DFT results

[HSE06@PBE] (110) zincblende SiSn surface, H-terminated 4.3 Å slab: electron affinity = 2.80 eV
[DFT (PBEsol)] LaRh2B2C (space group I4/mmm): density of states within about 0.4 eV of the Fermi level = 0.374 states/eV per atom
[HSE06@PBE] SnSO₄ (space group No. 62): calculated smallest direct gap = 5.307 eV
[PBE+D3] Ag₃In (space group No. 12), lead substituting for indium (Pb_In), x_Pb = 16.7%: density of states within about 0.4 eV of the Fermi level = 0.283 states/eV per atom
[HSE06@PBE] InAlO3 (space group C2/m): calculated band gap = 3.99 eV
[DFT (PBE)] WMo₂ (space group No. 69): density of states within about 0.2 eV of the Fermi level = 0.565 states/eV per atom, mean Fermi velocity = 7.417 10⁵ m/s
[DFT (PBE)] SrMg2N2 (space group P-3m1), (11-20) surface, 3.6 Å film: electron affinity = 2.63 eV
[RPBE] (11-20) Si₃C surface (space group No. 160), 6.8 Å thick film: work function = 4.68 eV
[vdW-DF-C09] TaMoSe₂Te₂ (space group No. 187), neutral interstitial tellurium (Teᵢ), periodic cell with 24 atoms (remark: doubtful: the cells may differ in a second way, such as a distortion that only some of them made, so their differences needn't come from the stated change): density of states within about 0.4 eV of the Fermi level = 0.384 states/eV per atom
[DFT (r2SCAN)] B1 PbS: calculated band gap = 0.67 eV; vs experiment: band gap 0.41 eV (powder, diffuse reflectance)
[DFT (PBE)] Cd₃ZnS₄ (space group No. 25): bulk modulus = 57 GPa
[rSCAN] GaAl₄P₃As₂ (space group No. 44) (remark: doubtful: it includes the strain energy of another functional's geometry): formation energy = -0.67 eV/atom